Simulation summary

hcp argon
functional: HSE06+D3
calculated electronic band gap: 10.20 eV
lab value: Ar (Fm-3m): band gap 14.2 eV (exciton series limit in absorption and reflection)

Ga2TeS [R3m], -3% uniaxial strain along [1-100]
functional: evGW0@r²SCAN
calculated electronic band gap: 1.64 eV

CuAu-I ordered InGaAs2 [P-4m2, tetragonal]
functional: GGA-PBEsol
calculated electronic band gap: 0.00 eV
lab value: Ga0.5In0.5As (alloy, F-43m): band gap 0.75 eV

VZnHgGa [Pmma, orthorhombic]
functional: HSE
calculated electronic band gap: 0.00 eV